Simulation summary

A Zn substitutional on Al (next to 4 Sb) in Al4AsSb3 (Amm2) (site fraction 1/16) was studied in r2SCAN, where its lattice constant a equals 4.245 Å, its b-axis length equals 8.581 Å, its c-axis length equals 12.16 Å, its mean dopant–neighbour distance over the 4 closest atoms equals 2.599 Å and its volume change per atom equals -0.448 %.
YNiAl (P-62m) was studied in PBE, where its lattice constant a equals 6.961 Å, its c-axis length equals 3.918 Å, its ρ equals 5.289 g/cc, its mean NN distance equals 2.696 Å and its minimum nearest-neighbour distance equals 2.551 Å. In the lab, YNiAl (P-62m) shows a = 7.039 Å (single crystal, single-crystal X-ray diffraction).
Within PBEsol, BaCaSb4 (Pm) is found to have a lattice constant a of 4.745 Å, a b-axis length of 4.318 Å and a c-axis length of 9.265 Å.
wurtzite InSb (P63mc) was studied in PBE, where its lattice constant a equals 4.661 Å, its c-axis length equals 7.670 Å, its ρ equals 5.444 g/cc, its mean NN distance equals 2.859 Å and its minimum nearest-neighbour distance equals 2.859 Å. As measured, InSb (P63mc) has a = 4.571, c = 7.522 Å (nanostructure, X-ray diffraction). As measured, InSb (cubic, F-43m) has a density of 5.78 g/cm³.
Within PBE+D3(BJ), a Sb substitutional on Se in β-AuSe (C2/m) (site fraction 1/18) (remark: doubtful) is found to have a lattice constant a of 7.515 Å, a c-axis length of 6.605 Å and a volume change per atom of -1.314 %.
Within PBEsol, In3Al2As5 (Imm2) is found to have a lattice constant a of 4.184 Å, a b-axis length of 20.93 Å, a c-axis length of 5.904 Å, a ρ of 4.966 g/cc, a mean NN distance of 2.519 Å and a minimum nearest-neighbour distance of 2.455 Å.
Cr substituting for W (next to 6 Te) in WSTe (P-6m2) (12.5% Cr) was studied in rev-vdW-DF2 (remark: doubtful), where its lattice constant a equals 3.331 Å, its c-axis length equals 13.27 Å, its mean dopant–neighbour distance over the 6 closest atoms equals 2.633 Å and its volume change per atom equals -0.727 %.
Ga2Al3 (C2/m) was studied in PBE, where its lattice constant a equals 9.679 Å, its b-axis length equals 2.898 Å and its c-axis length equals 7.067 Å.
A P substitutional on Si (next to 1 Si and 3 Sn) in SnGe7Si4 (P3m1) (x_P = 25%) was studied in r2SCAN, where its lattice constant a equals 3.994 Å, its c-axis length equals 19.72 Å, its mean dopant–neighbour distance over the 4 closest atoms equals 2.489 Å and its volume change per atom equals -0.164 %.
Within PBEsol, MgCuAl2 (Cmcm) is found to have a lattice constant a of 3.984 Å, a b-axis length of 9.230 Å, a c-axis length of 7.048 Å, a ρ of 3.635 g/cc, a mean NN distance of 2.521 Å and a minimum nearest-neighbour distance of 2.486 Å. In experiments on it, a = 4.012, b = 9.265, c = 7.124 Å (diffraction, on the paper's own axes).
Si5Ge4Sn (R3m) was studied in r2SCAN, where its lattice constant a equals 3.981 Å and its c-axis length equals 49.03 Å.
Al2TeSe (R3m) was studied in PBE+D3(BJ), where its lattice constant a equals 3.901 Å and its c-axis length equals 24.93 Å.
Within PBEsol, Cu2InGaO4 (P-3m1) is found to have a lattice constant a of 3.127 Å and a c-axis length of 11.52 Å.
Within PBEsol, SnSi3 (R3m) is found to have a lattice constant a of 4.036 Å and a c-axis length of 39.66 Å.
Within PBEsol, HfMoCN (P3m1) is found to have a lattice constant a of 2.970 Å, a c-axis length of 5.726 Å, a ρ of 11.41 g/cc, a mean NN distance of 2.198 Å and an avg. distance from Mo to its 6 NNs of 2.171 Å.
TaAsCl (R3m) was studied in PBE+D3(BJ), where its lattice constant a equals 3.104 Å, its c-axis length equals 20.82 Å, its ρ equals 8.356 g/cc, its mean NN distance equals 2.581 Å and its mean interlayer spacing ⟨d⟩ equals 6.941 Å.
orthorhombic MoGe2 was studied in PBE, where its lattice constant a equals 6.397 Å, its b-axis length equals 3.475 Å, its c-axis length equals 8.635 Å, its ρ equals 8.346 g/cc, its mean NN distance equals 2.606 Å and its minimum nearest-neighbour distance equals 2.562 Å. In experiments on it, a = 6.343, b = 3.451, c = 8.582 Å (diffraction, on the paper's own axes). In experiments on MoGe2 (β, MoSi2 type, I4/mmm), the density is 8.91 g/cm³ (calculated from X-ray cell).
Within PBEsol, Hg substituting for Ga in GaAlB2N4 (P3m1) (1 in 4) is found to have a lattice constant a of 2.862 Å, a c-axis length of 9.678 Å, a mean dopant–neighbour distance over the 4 closest atoms of 2.097 Å and a volume change per atom of 2.430 %.
Within PBE, a Ge substitutional on P in a sheet of MnPTe3 (site fraction 1/6) is found to have a lattice constant a of 6.833 Å, a separation of the outermost nuclei along the surface normal of 3.641 Å, a mean dopant–neighbour distance over the 4 closest atoms of 2.538 Å and a per-atom area change ΔA/A0 of 0.470 %.
A Se substitutional on Te in TaTe2 (P63/mmc) (site fraction 1/16) was studied in PBE+D3(BJ) (remark: doubtful: the cells may differ in a second way, such as a distortion that only some of them made, so their differences needn't come from the stated change), where its lattice constant a equals 3.633 Å, its c-axis length equals 13.04 Å and its volume change per atom equals -0.870 %.
SrCu2S2 (I4/mmm) was studied in PBEsol, where its lattice constant a equals 3.736 Å and its c-axis length equals 12.28 Å.
Within rev-vdW-DF2, trigonal Te (P3221) is found to have a lattice constant a of 4.395 Å and a c-axis length of 6.006 Å. In experiments on it, a = 4.457, c = 5.927 Å (A8 (Se type), hexagonal, 298 K).
A Sb substitutional on Si (next to 2 Ge and 2 Si) in Si2CGe (Pmm2) (site fraction 1/16) was studied in PBE, where its lattice constant a equals 3.497 Å, its b-axis length equals 3.623 Å, its c-axis length equals 5.133 Å, its mean dopant–neighbour distance over the 4 closest atoms equals 2.525 Å and its volume change per atom equals 2.253 %.
Within PBE, χ-WCo3 is found to have a lattice constant a of 5.107 Å and a c-axis length of 4.094 Å. Experimentally, it has a = 5.13 Å (hP8).
A Ge substitutional on As in InBPAs (P3m1) (site fraction 1/9) was studied in PBEsol, where its lattice constant a equals 3.691 Å, its c-axis length equals 6.418 Å, its mean dopant–neighbour distance over the 3 closest atoms equals 2.206 Å and its volume change per atom equals -0.715 %.
CuPt-ordered AlGaAs2 was studied in PBE, where its lattice constant a equals 4.060 Å and its c-axis length equals 19.88 Å.
Ag2Ti2SiGe (Pmn21) was studied in r2SCAN, where its lattice constant a equals 3.814 Å, its b-axis length equals 6.520 Å, its c-axis length equals 7.825 Å, its ρ equals 7.035 g/cc, its mean NN distance equals 2.534 Å and its minimum nearest-neighbour distance equals 2.462 Å.
Cd substituting for Zn in hcp Zn (P63/mmc) (6.25% Cd) was studied in PBE, where its lattice constant a equals 2.671 Å, its c-axis length equals 5.077 Å, its mean dopant–neighbour distance over the 12 closest atoms equals 2.878 Å and its volume change per atom equals 4.675 %.
Within r2SCAN+D3(BJ), Ti2Te2P (R-3m) is found to have a lattice constant a of 3.627 Å, a c-axis length of 28.69 Å, a ρ of 5.819 g/cc, a mean NN distance of 2.591 Å and a mean interlayer spacing ⟨d⟩ of 9.565 Å. Experiment gives it a = 3.639, c = 28.488 Å (3R-Ta2CS2 type, hexagonal setting, powder X-ray diffraction).
Within PBE+D3(BJ), a Te substitutional on I in AuI (P42/ncm) (biaxial ε∥ = +3% on (001), 25% Te) is found to have a lattice constant a of 4.398 Å, a c-axis length of 13.15 Å, a mean dopant–neighbour distance over the 2 closest atoms of 2.567 Å and a volume change per atom of -2.402 %.
Within PBE, LaCrSb3 (Pbcm) is found to have a lattice constant a of 13.33 Å, a b-axis length of 6.295 Å and a c-axis length of 6.181 Å. In the lab, LaCrSb3 (Pbcm) shows a = 13.284, b = 6.212, c = 6.119 Å (295 K, neutron powder diffraction, on the paper's own axes).
Cs4PdPtC4 (P-3m1) was studied in PBE, where its lattice constant a equals 5.755 Å and its c-axis length equals 10.55 Å.